Calculated properties

DFT-PBEsol gives SrZrN2 (P4/nmm, #129) a V/N of 17 Å³/atom.
As measured, Cd (P63/mmc) has a volume of 21.59 Å³/atom (diffraction). DFT (LDA) gives hcp Cd a V/N of 20 Å³/atom.
DFT-PBEsol gives Pb2Zn3STe4 (R3m) a V/N of 32 Å³/atom.
DFT-PBEsol gives InAlSi2 (P4/mmm) a V/N of 18 Å³/atom.
SG4 gives ordered CaS0.8Se0.2 (I4/mmm, #139) a V/N of 23 Å³/atom.
r²SCAN+D3(BJ) predicts that Sr2CuO4 (I4/mmm, #139) (at 4 GPa) has a V/N of 12 Å³/atom.
PET-OMat-S (machine-learned potential) gives NaGeAs (P3m1) a V/N of 24 Å³/atom.
DFT-PBEsol gives ordered In0.75Ga0.125Al0.125P (R3m, #160) a V/N of 24 Å³/atom.